Simulation summary

When Ti3ZrC2S2 (space group P3m1) is calculated with DFT-PBEsol, the c33 is 367.3 GPa, the c44 is 170.2 GPa, the ν_VRH is 0.205, the polycrystalline longitudinal sound velocity is 8.479 km s⁻¹, the aggregate shear-wave velocity V_S is 5.164 km s⁻¹ and the Debye temperature from elastic constants is 725.4 K.

We ran DFT-PBEsol on Ti3Ir2Pt (space group P4/mmm) (+2.4% biaxial strain in the (001) plane, other dimensions held) and found that its lowest optical phonon frequency at Γ (imaginary shown as negative) is 57.06 cm^-1.

When ZnCu2Ti (space group Fm-3m) (with the lattice vectors of ZrCu2Zn) is calculated with DFT (LDA), the c44 is 76.23 GPa and the ν_VRH is 0.307.

We ran DFT (LDA) on Na5RbH6 (space group P-62m) (remark: doubtful: the cell and its end members may not have kept one structure) and found that its alloy formation enthalpy from the P63/mmc parent compounds NaH and RbH is 37 meV per atom.

We ran HSEsol on ThK2Br6 (space group P-31m) (uniaxial [11-20] strain of -2%) and found that its theoretical E_g (direct) is 5.603 eV.

We ran DD-r2SCANH on matlockite-type BiOI and found that its theoretical E_g is 2.6 eV. In the lab, it shows a band gap of 1.77 eV.

We ran PBEsol+SOC on GaInMn6C2 (space group Fm-3m) (uniaxial [001] strain of -2%) and found that its magnetic moment is 1.4 μ_B/atom.

When InTlCaCl4 (space group Cm) is calculated with r2SCAN+rVV10+SOC, the ΔE_f is -1.8 eV per atom.

When Sn2GeSi (space group R3m) is calculated with DFT-r2SCAN, the theoretical E_g (direct) is 0.156 eV.

We ran DFT-r2SCAN on Hg2SeTe (space group P3m1) (uniaxial [1-100] strain of +0.75%) and found that its strain energy is 0.151 meV per atom and its uniaxial stress σ (positive in tension) is 0.227 GPa.

When MoBaO4 (space group Cmcm) is calculated with DFT-r2SCAN, the atomic volume is 19 A^3/atom. As measured, MoBaO4 (I41/a) has a volume of 16.67 Å³/atom (298 K, diffraction).

We ran r2SCAN+D3(BJ) on AlRbTe2 (space group C2/c) and found that its electron effective mass is 0.73 mₑ.

We ran r2SCAN+D3(BJ) on SnHfS4 (space group C2/m) and found that its atomic volume is 23 A^3/atom.

We ran DFT-PBEsol on NiAgCu2 (space group P4mm) and found that its Debye temperature from elastic constants is 314.3 K.

We ran DFT-PBEsol on Ga3AlBi3As (space group Pm) (on the lattice of Ga3AlSb3As) and found that its density of states within about 0.2 eV of the Fermi energy is 0.072 states/eV per atom.

When Sc5LaN6 (space group P-3m1) is calculated with DFT-PBEsol, the lowest optical phonon frequency at Γ (imaginary shown as negative) is 53.03 cm^-1.

When Ga2Lu2La (space group I4/mmm) is calculated with DFT-HSE06, the c33 is 137.1 GPa, the c44 is 38.98 GPa, the ν_VRH is 0.242, the polycrystalline longitudinal sound velocity is 3.709 km s⁻¹, the aggregate shear-wave velocity V_S is 2.165 km s⁻¹ and the Debye temperature from elastic constants is 239.5 K.

We ran DFT (LDA) on Sc4GeO8 (space group C2/m) and found that its electron effective mass is 0.84 mₑ.

We ran vdW-DF-cx on Ca3SrTe4 (space group Cmmm) and found that its atomic volume is 33 A^3/atom.

We ran N12-SX on L1₁-ordered CuPt and found that its theoretical E_g is 0.0 eV.

We ran DFT-HSE06 on CoRuZrSc (space group F-43m) (remark: doubtful: a missing or small moment may come from starting with too little spin, or none; without LO-TO splitting) and found that its top zone-centre optical mode is 267 cm^-1.

When AlMnO3 (space group R-3) is calculated with DFT-PBEsol (remark: not the ground state), the atomic volume is 9 A^3/atom.

When CdAs2O6 (space group P-31m) is calculated with DFT-PBEsol, the theoretical E_g (direct) is 2.311 eV.

We ran DFT-HSE06 on Sn2Ru6Zr3Ge (space group Immm) and found that its theoretical E_g is 0.5 eV.